{"compound": "PdCoSi4", "space_group": "R-3m", "system": "10 GPa", "method": "revTPSS", "electronic density of states near the Fermi level (within about 0.2 eV) [states/eV per atom]": 0.175}
{"compound": "Ti2NbTa2C5", "space_group": "R3m", "system": "-1% (0001) biaxial strain", "method": "DFT (PBE)", "strain component in the direction normal to (0001) [%]": 0.639}
{"compound": "Ge2Sb2Se2Te3", "space_group": "Cm", "method": "DFT-LDA", "remark": "doubtful: it includes the strain energy of another functional's geometry", "E_f [eV/atom]": -0.1}
{"compound": "4H-SiC", "space_group": "P63mc", "system": "-2.4% uniaxial strain along [0001], other dimensions held", "method": "PET-OMat-S (machine-learned potential)", "frequency of the lowest Γ-point optical mode (negative values denote imaginary frequencies) [1/cm]": 191.9}
{"compound": "CaCu5-type LaCu5", "space_group": "P6/mmm", "method": "DFT (PBEsol)", "atomic volume [Å^3/atom]": 15}
{"compound": "NaLiB2F8", "space_group": "Amm2", "method": "HSE06@PBE", "calculated minimum direct band gap [eV]": 10.71}
{"compound": "GaAl2Sb2As", "space_group": "Imm2", "system": "+0.5% (001) biaxial strain", "method": "DFT (PBE)", "strain-induced change in total energy [meV/atom]": 0.307, "average in-plane stress (σ_xx + σ_yy)/2 (tensile > 0) [GPa]": 0.419}
{"compound": "Ba2ScTaO6", "space_group": "P4/mmm", "system": "P4/mmm ordering, 33% unlike pairs", "method": "DFT (PBEsol)", "relative energy E_rel (reference: Pmm2 ordering) [meV/atom]": 0.062}
{"compound": "LuLaFe4", "space_group": "F-43m", "method": "PET-OMat-S (machine-learned potential)", "atomic volume [Å^3/atom]": 16}
{"compound": "ordered Hf0.25Ti0.75O2", "space_group": "Cm", "method": "GFN1-xTB (tight binding)", "remark": "doubtful", "m_h* (harmonic average over directions) [m_0]": 3.286}
{"compound": "Au (gold)", "space_group": "Fm-3m", "experiment": "shear modulus = 28 GPa (fcc, polycrystal), Young's modulus = 77 GPa (293 K), C11 = 186 GPa (single crystal, 298 K, adiabatic), C12 = 157 GPa (fcc)", "method": "DFT-LDA", "electronic density of states near the Fermi level (within about 0.2 eV) [states/eV per atom]": 0.271, "⟨v_F⟩ [10⁵ m/s]": 13.87, "G_H [GPa]": 39.35, "VRH Young's modulus [GPa]": 111.2, "elastic stiffness c11 [GPa]": 234.9, "elastic stiffness c12 [GPa]": 199.7}
{"compound": "ZrVAs2Cl2", "system": "sheet", "method": "DFT-LDA", "electronic density of states near the Fermi level (within about 0.2 eV) [states/eV per atom]": 0.685}
{"compound": "ordered ZnS0.5Se0.5", "space_group": "P3m1", "method": "DFT (PBEsol)", "static ε_r": 10}
{"compound": "KSnO3", "space_group": "P4mm", "method": "MS2", "remark": "doubtful: the average over energy may be far from the value at the Fermi level itself, and can even change the other way", "electronic density of states near the Fermi level (within about 0.2 eV) [states/eV per atom]": 0.890}
{"compound": "PtSi (platinum silicide)", "space_group": "Fm-3m", "system": "12 GPa", "experiment": "PtSi (Pnma) at ambient pressure: volume = 14.95 Å³/atom (diffraction)", "method": "r2SCAN meta-GGA", "atomic volume [Å^3/atom]": 15}
{"compound": "rhombohedral lanthanum gallate", "system": "+1.5% (0001) biaxial strain, out-of-plane dimension fixed", "method": "DFT (PBEsol)", "remark": "doubtful", "m_h* (harmonic average over directions) [m_0]": 1.311}